Calculated properties

compound, symmetry, system, theory, result, expt.
CsRbCaClI3, Imm2, -, HSE06+BSE, exciton binding energy (lowest direct state) 0.721 eV; lowest dipole-allowed exciton energy 4.271 eV; real part of the complex refractive index at 589 nm with excitonic effects 1.961, -
RbScO2, P63/mmc, +1% uniaxial strain along [1-100], PBEsol, volume 14.4 A^3/atom, unstrained RbScO2 (P63/mmc): volume = 14.63 Å³/atom (diffraction)